LDA gives rhombohedral Hf1 O6 Si1 Sn2 (R3) (remark: doubtful: it includes the strain energy of another functional's geometry) an enthalpy of formation of -2.6 eV per atom.
HSE06+D3(BJ) gives monoclinic C2H6Zn (P21/c) a theoretical E_gap of 5.5 eV.
HSE06 gives monoclinic Fe1 Ni2 Te4 (C2/m) (+1% (100) biaxial strain) (remark: doubtful) a theoretical E_gap of 0.0 eV.
MS2 predicts that trigonal Mg2 O4 Si1 (P-3m1) has an electron effective mass m* of 0.40 m_0.
SCAN predicts that tetragonal Au1 V1 (P4/mmm) (remark: doubtful: it includes the strain energy of another functional's geometry) has an enthalpy of formation of -0.2 eV per atom.
PET-MAD-S 1.6+D3(BJ) (machine-learned potential) predicts that C9H6FeO8 (P-1) (at 1 GPa) (remark: without LO-TO splitting) has a highest Γ-point phonon frequency of 3183 cm⁻¹.
WC gives trigonal Cd1 Hg2 Se1 Te2 (P3m1) a V/N of 33 A^3/atom.
r2SCAN+rVV10 predicts that tetragonal As2 Na2 O1 Sc2 (I4/mmm) has a density ρ of 3.627 g/cc, an average nearest-neighbor distance ⟨dNN⟩ of 2.502 Å, an a-axis lattice constant of 4.285 Å, a unit cell dimension c of 15.04 Å and an average distance from the Na site to its 14 nearest neighbors of 3.349 Å.
HSE06 gives trigonal Cs1 In1 Mo2 O8 (P-3m1) (+2.4% uniaxial deformation along [11-20]) an average strain perpendicular to the loading direction of -0.803 %.
PET-MAD-S 1.6 (machine-learned potential) predicts that orthorhombic Cu3 W13 (Amm2) (remark: without LO-TO splitting) has a highest Γ-point phonon frequency of 215 cm⁻¹.
PET-OMAD-S+D3(BJ) (machine-learned potential) predicts that triclinic C6H8O4 (P1) (+1.2% (010) biaxial strain) has a V/N of 9 A^3/atom. Experimentally, unstrained C6H8O4 (P1) has a volume of 9.21 Å³/atom (293 K, diffraction).
AM05 predicts that Ta2Mo5 (R-3m) has a theoretical E_gap of 0.0 eV.
PBEsol gives orthorhombic Ag1 Au2 Ni3 Sb2 (Amm2) a density of states N(E) averaged over approximately EF ± 0.2 eV of 0.510 states/eV per atom.
r2SCAN+D3(BJ) gives trigonal Se1 Te5 Ti2 Zr1 (P3m1) (using the Hf2ZrSeTe5 cell parameters) a density of states N(E) averaged over approximately EF ± 0.2 eV of 0.371 states/eV per atom.
WC gives AlCuF6 (R-3) a net spin moment of 0.2 μB per atom.
r²SCAN predicts that orthorhombic Bi1 Cu3 O6 (Cmmm) has a V/N of 11 A^3/atom.
PBEsol+DMFT predicts that tetragonal Ag2 Co1 Y3 (P4/mmm) has a largest paramagnetic-state d-shell local moment at long times of 0.560 Bohr magnetons, a maximum short-time (τ = 0) d-shell moment of 1.514 Bohr magnetons and a m*/m_band of 1.464.
PBEsol gives monoclinic Au3 Co3 Fe1 (Cm) (-3% uniaxial deformation along [100]) a V/N of 14 A^3/atom.
LDA gives monoclinic ordered In0.25Sc0.125Al0.625N (Cm) an enthalpy of formation of -1.3 eV per atom.
TM predicts that tetragonal Fe2 Si2 U1 (I4/mmm) (+0.75% (001) biaxial strain) has a density of states N(E) averaged over approximately EF ± 0.2 eV of 0.762 states/eV per atom, a spin polarization P close to the Fermi level of 33.65 % and a largest atomic spin magnetic moment of 1.619 Bohr magnetons.
v2-sregTM gives rhombohedral Mn2 S3 (R-3c) a density of states N(E) averaged over approximately EF ± 0.2 eV of 0.477 states/eV per atom and a largest atomic spin magnetic moment of 2.323 Bohr magnetons.
r²SCAN predicts that Ru2CoAl4 (R-3m) has a density of states N(E) averaged over approximately EF ± 0.2 eV of 0.491 states/eV per atom, a G_Hill of 68.66 GPa, an isotropic Young's modulus in the Voigt–Reuss–Hill (VRH) scheme of 181.3 GPa, a single-crystal elastic constant C11 of 277.9 GPa, a single-crystal elastic constant C12 of 126.9 GPa and a single-crystal elastic constant C13 of 105.4 GPa.
r²SCAN predicts that triclinic Ca2 Cr1 P3 (P-1) has a density of states N(E) averaged over approximately EF ± 0.4 eV of 0.383 states/eV per atom.
r2SCAN+rVV10 gives orthorhombic Ni6 Pd2 Sb1 Sn3 (Pmm2) a V/N of 16 A^3/atom.
MACE-MPA-0 (machine-learned potential) predicts that tetragonal Cr1 Ni6 Sb1 (P4/mmm) has a single-crystal elastic constant C44 of 90.02 GPa, a Poisson's ratio (Voigt–Reuss–Hill average) of 0.313, a longitudinal acoustic velocity (polycrystalline average) of 5.590 km s⁻¹, an aggregate shear-wave velocity VS of 2.917 km s⁻¹ and a θD from the mean sound velocity of 423.1 K.
r2SCAN+rVV10 gives tetragonal Cu2 Li1 Sc2 (I4/mmm) (using the Sc2PtCu2 cell parameters) a density of states N(E) averaged over approximately EF ± 0.2 eV of 0.562 states/eV per atom.
PBEsol predicts that orthorhombic Ag3 La4 Pd1 (Pmm2) (+1.5% (001) biaxial strain) has a V/N of 27 A^3/atom.
mBEEF gives Lu2S3 (Fddd) (remark: doubtful) a k (193 nm) of 1.396.
PBEsol+SOC gives YPtPO (P4/nmm) a density of states N(E) averaged over approximately EF ± 0.2 eV of 0.356 states/eV per atom.
HSE06 predicts that Ca3WO6 (P21/c) (+1% biaxial strain in the (100) plane) has a theoretical Eg (direct) of 4.936 eV, a strain energy of 1.785 meV/atom and a mean in-plane stress (negative in compression) of 2.412 GPa.
WC gives tetragonal Fe1 Ga2 Ir3 (P4/mmm) (+2% (110) biaxial strain) a net spin moment of 0.7 μB per atom.
r²SCAN gives rhombohedral Al1 Au1 Se2 (R-3m) a K0 of 69 GPa.